Calculated properties

When Ge (P43212) is calculated with PBEsol, the volume is 20.4 Å³ per atom. Experimentally, Ge (P43212) has a volume of 20.45 Å³/atom (diffraction). When the Nb-Pt-Pd compound NbPtPd<sub>4</sub> (P2/m) is calculated with r²SCAN, the lattice constant a is 3.938 Å, the lattice constant b is 3.976 Å, the lattice constant c is 6.180 Å, the density is 12.92 g/cm³, the mean distance to the nearest neighbour is 2.738 Å and the mean distance from Nb to its 12 nearest neighbours is 2.765 Å.